Computed values

rhombohedral Sn2AuIrZr2 (space group R3m) was studied in GW (G0W0 from PBE), where its calculated band gap equals 1.40 eV.
Within r2SCAN, rhombohedral KSbO2 (space group R-3m) (remark: without LO-TO splitting) is found to have a highest zone-center phonon frequency of 391 cm⁻¹.
SnMoO4F2 (space group Pmmm) (at 4 GPa) was studied in PBE, where its density of states within about 0.2 eV of the Fermi level equals 0.235 states/eV per atom.
stishovite (SiO2) (space group P42/mnm) (+2.25% shear strain between [001] and [110]) was studied in PBE, where its energy relative to the unstrained cell equals 2.908 meV/atom and its shear stress equals 5.163 GPa.
cubic Fe2Th (space group Fd-3m) was studied in r2SCAN, where its density of states within about 0.2 eV of the Fermi level equals 1.164 states/eV per atom, its spin polarisation near the Fermi level equals -28.41 % and its largest spin moment on one atom equals 2.539 μB.
Within r2SCAN, tetragonal LuSiGeNbO8 (space group I-4m2) is found to have a mean electron effective mass of 2.58 electron masses.
NbV4Si3 (space group I4/mcm) was studied in PBEsol, where its volume equals 13.5 Å³ per atom.
A sheet of SnGeSe2 (+1.2% biaxial strain in its plane) was studied in LAK (remark: doubtful), where its electron affinity equals 3.39 eV.
Within PBEsol, rhombohedral FeBiO3 (space group R3c) (at 2.5 GPa) is found to have a change in volume of -2.149 %.
Within PBEsol, cubic CdZn (space group Fd-3m) is found to have a density of 8.131 g/cm³, a mean distance to the nearest neighbour of 2.868 Å, a lattice constant a of 6.623 Å and a mean distance from the Zn site to its 8 nearest neighbours of 2.868 Å.
Within r2SCAN, cubic SnAg2Li (space group Fm-3m) (in the LiPd2Sn lattice) is found to have a density of states within about 0.2 eV of the Fermi level of 0.194 states/eV per atom and a mean Fermi velocity of 13.75 10⁵ m/s.
Na2Hg2CTe (space group P-6m2) was studied in vdW-DF-cx (remark: doubtful: it relaxed to a cell whose proportions differ from the given one's by over 8%), where its calculated band gap equals 0.00 eV.
tetragonal Ni2MnMo (space group P4/mmm) was studied in PBE (remark: not the ground state), where its formation energy equals 0.00 eV per atom.
Within PBE+D3, 14H-SiC is found to have a calculated smallest direct gap of 2.917 eV. Measurements on SiC (3C, F-43m) find a smallest direct gap of 6.0 eV (298 K).
Within LDA, cotunnite (PbCl2) (space group Pnma) ((010)-plane biaxial strain: +0.75%) is found to have a calculated band gap of 3.63 eV. Experiment gives PbCl2 (Pnma) a band gap of 4.86 eV (probably a direct gap, at an unstated temperature, from optical spectra, on microcrystals embedded in NaCl).
rhombohedral Co17Fe2La5 (space group R-3m) was studied in PBE, where its lattice constant a equals 5.099 Å and its lattice constant c equals 48.20 Å.
tetragonal Sn2Si3Ge5 (space group I-4m2) was studied in GFN1-xTB (tight binding), where its shear modulus (Hill average) equals 29.68 GPa, its Young's modulus (Hill average) equals 78.31 GPa, its elastic constant C11 equals 120.5 GPa, its elastic constant C12 equals 41.13 GPa, its elastic constant C13 equals 57.36 GPa and its elastic constant C33 equals 97.42 GPa.
fluorite-type GeO2 was studied in RPBE (remark: doubtful: it includes the strain energy of another functional's geometry), where its formation energy equals -0.71 eV per atom. In experiments on GeO2 (phase not stated), the formation enthalpy is -580 kJ/mol, or -2.004 eV/atom (298 K).
Within r2SCAN, orthorhombic VCrO4 is found to have a formation energy of -2.50 eV per atom.
ScAl2N3 (space group P63mc) was studied in PBE, where its mean electron effective mass equals 0.90 electron masses.
Within PBE, hcp Mg (space group P63/mmc) is found to have a volume of 22.9 Å³ per atom. Measurements on it find a volume of 23.79 Å³/atom (diffraction).
LaLuSi2O7 (space group C2) was studied in PBE (remark: doubtful: it includes the strain energy of another functional's geometry), where its formation energy equals -3.21 eV per atom.
GdS (space group Fm-3m) (-3% biaxial strain in the (11-20) plane) was studied in PBEsol, where its net magnetic moment equals 0.00 μB per atom.
Within r2SCAN, tetragonal Pd2LaAs2 (space group I4/mmm) ((001)-plane biaxial strain: +1.5%) is found to have a strain normal to the (001) plane of -1.784 %.